With PBE+D3, we obtain for AlGdO3 perovskite [Pnma] (remark: in its own antiferromagnetic order) a magnetization M of 0.00 μB per atom.
With revPBE, we obtain for SnGeS3 [P21/c] (remark: it relaxed far from the starting structure) a cell length a of 9.801 Å, a b-axis length of 11.146 Å, a c-axis lattice parameter of 6.995 Å and an angle β between lattice vectors a and c of 102.17 degrees. In the lab, it shows b = 10.22, c = 6.873 Å (on the paper's own axes).
Calculations on Os [P6_3/mmc] with GGA-PBE yield a modulus of elasticity in shear (isotropic) of 262 GPa, an isotropic Young's modulus of 645 GPa, an isotropic Poisson's ratio of 0.231, a single-crystal elastic constant C11 of 733 GPa, a single-crystal elastic constant C12 of 222 GPa and a single-crystal elastic constant C13 of 218 GPa. When it is measured, the shear modulus is 275.2 GPa (single crystal, Hill average of measured single-crystal constants), the Young's modulus is 620 GPa (hexagonal, 298 K), the Poisson's ratio is 0.25 (hcp), the C11 is 749.5 GPa (single crystal, 300 K), the C12 is 229.9 GPa (single crystal, 300 K) and the C13 is 217.8 GPa (single crystal, 300 K).
With HSE06, we obtain for EuF2 [Fm-3m] a Eu spin magnetic moment ms of 6.82 μ_B.
With B3LYP, we obtain for KSb [P2_1/c] a calculated smallest direct band-gap energy Eg,dir of 1.56 eV. Experiment gives KSb (P21/c) a band gap of 0.9 eV.
With B3LYP, we obtain for AlSmO3 [Pnma] a single-crystal elastic constant C33 of 383 GPa, a single-crystal elastic constant C44 of 144 GPa and a single-crystal elastic constant C66 of 154 GPa.
With r²SCANh, we obtain for corundum-type Ta2Mg4O9 [P-3c1] a cell length a of 5.145 Å and a c-axis lattice parameter of 13.995 Å. As measured, Ta2Mg4O9 (P-3c1) has a = 5.17, c = 14.143 Å (Nb2Mn4O9 type).
Calculations on InPS4 [I-4] (based on the r2SCAN crystal structure) with an optimally tuned hybrid with spin-orbit coupling yield a calculated smallest direct band-gap energy Eg,dir of 4.22 eV. When it is measured, the band gap is 3.44 eV.